(111)-oriented Cs2GeCl6 surface (Fm-3m), d_slab = 17.1 Å / LAK / electron affinity χ: 4.1 eV
Ta2O5 (Pmmn) / SevenNet-0 (machine-learned potential) / V/N: 14 Å³ per atom [observed: Ta2O5 (Pmmm): volume 12.73 Å³/atom (diffraction)]
Be2PI (R3m), atomically thin sheet, 3-layer stack / PBE+D3(BJ) / cleaving energy: 0.5 J/m²
ordered MoS0.25Se1.75 (Pm), Sb(Se) center (site 5 of 7), 1/14 substitution / rev-vdW-DF2 (remark: doubtful: the moment doesn't fit the electron count, so bands are partly filled on this k-mesh) / net spin magnetization integrated over the cell: 0.864 μ_B / maximum local spin moment: 0.110 μ_B
Ti3Co3GeSi2 (P31m), neutral Ti vacancy, 27-atom cell, from the pure elements / vdW-DF-C09 (remark: doubtful: it includes the strain energy of another functional's geometry) / formation energy E_f: 3.3 eV
SnSiO4 (C2221), neutral O vacancy (site 2 of 2), 24-atom cell / DFT (r2SCAN) (remark: doubtful: the result may have an error that comes from the set-up or the analysis) / mean radial displacement of the defect's first coordination shell (positive outward): -0.150 Å
ordered Sn0.3Ge0.4Si0.3 (Cm) / SevenNet-0 (machine-learned potential) / V/N: 26 Å³ per atom
pyrochlore Y2Mn2O7 / vdW-DF-cx / maximum local spin moment: 2.700 μ_B